Formula	Space group	Case	Method	Remark	Average volume per atom [Å3/atom]	measured
orthorhombic TiSe3	Cmcm	P = 1 GPa	GFN1-xTB (tight binding)	-	18.3	-
monoclinic Pt2ZrTeSe5	Cm	-	r2SCAN meta-GGA	-	25.7	-
tetragonal CuSn2O3	P4mm	-	rev-vdW-DF2	-	16.3	-
EuZnIn	Imm2	-	HSE06 hybrid DFT	-	26.4	-
hexagonal TeSb2	-	P = 1 GPa	r2SCAN+D3(BJ)	-	30.8	-
tetragonal Mg4CeNdSi4	I4/mmm	-	HSE06 hybrid DFT	-	21.0	-
trigonal RbKNaSb	P-3m1	-	HSE06 hybrid DFT	-	39.7	-
tetragonal Ag12Bi3Sn	P4/mmm	-	r2SCAN+D3(BJ)	-	19.5	-
SiS	Cmc21	+0.75% uniaxial strain along [100]	r2SCAN+D3(BJ)	-	22.2	-
Ti8Fe3Ag	P4/mmm	-	DFT (PBEsol)	-	14.4	-
NiSi	C2/m	-	HSE06 hybrid DFT	-	11.8	NiSi (Pnma): volume 12.15 Å³/atom (diffraction)
cubic Sc3GeN	Pm-3m	P = 12 GPa	HSE06 hybrid DFT	-	15.1	-
PtS2F2	C2/m	at 3 GPa	rev-vdW-DF2	-	17.3	-
orthorhombic Cu2HgSnSeTe3	Ama2	-	PET-OMat-S (machine-learned potential)	-	29.7	-
Ca3YPt4	I4/mmm	+1.5% uniaxial strain along [001]	PET-OMAD-S (machine-learned potential)	-	20.3	-
trigonal InScB2N4	P3m1	-	MACE-MPA-0 (machine-learned potential)	-	10.1	-
tetragonal HfIr5Sn4	P4/mmm	-	r2SCAN meta-GGA	-	17.3	-
Hf3O5	C2/c	-	MACE-MPA-0 (machine-learned potential)	-	12.8	-
orthorhombic InGaO3	Cmc21	under biaxial strain of +1% in the (010) plane	r2SCAN+D3(BJ)	-	12.4	unstrained InGaO3 (P63/mmc): volume 11.42 Å³/atom (diffraction)
tetragonal CaTeO4	I41/a	-	DFT (PBEsol)	-	13.0	CaTeO4 (Pna21): volume 16.87 Å³/atom (293 K, diffraction)
tetragonal Ti4CoCu8Al3	P4/mmm	P = 16 GPa	HSE06 hybrid DFT	doubtful: the cell isn't fully relaxed	12.4	-
rhombohedral Ga5Al2As4Bi3	R3m	-	r2SCAN meta-GGA	-	26.6	-
tetragonal Nb8Re	I4/mmm	P = 4 GPa	DFT (PBEsol)	-	16.8	-
delta-Pd2Al3	P-3m1	-	TM	-	15.8	-
tetragonal AuIn3As2S2	P-4m2	-	DFT-LDA	-	25.2	-
orthorhombic NiCuAl	Imma	P = 4.5 GPa	HISS	-	12.0	-
MgGe2	P6/mmm	-	r2SCAN meta-GGA	-	18.9	-
cubic double perovskite Sr2AlNbO6	-	under biaxial strain of -1.5% in the (001) plane	HSE06 hybrid DFT	-	11.5	-
CrMoP8	C2	-	PET-OMat-S (machine-learned potential)	-	15.7	-
Mg2Hf2Pt4SbAs3	C2	-1.6% biaxial strain in the (001) plane	SevenNet-l3i5 (machine-learned potential)	-	19.9	-
trigonal MgHg3Se3Te	P3m1	-	PET-OMAD-S+D3(BJ) (machine-learned potential)	-	28.5	-
rhombohedral Pt3NiS8	R-3m	-	HSE06+D3	-	19.2	-